In the lab, Sr2MnMoO6 (P21/c) shows a volume of 12.81 Å³/atom (diffraction). At the r²SCAN+U level, monoclinic Sr$_{2}$MnMoO$_{6}$ shows a volume of 13 Å³/atom.

According to DFT-HSE06, K$_{2}$Ti$_{4}$O$_{9}$ (space group C2/m) has a volume of 13 Å³/atom.

At the optB86b-vdW level, BiSbTe$_{2}$ (space group P3m1) shows a volume of 34 Å³/atom.

According to DFT-r2SCAN, Zr$_{3}$Cr$_{2}$Ga$_{6}$ (space group Pmmn) has a shear modulus of 73 GPa and a Young's modulus of 178 GPa.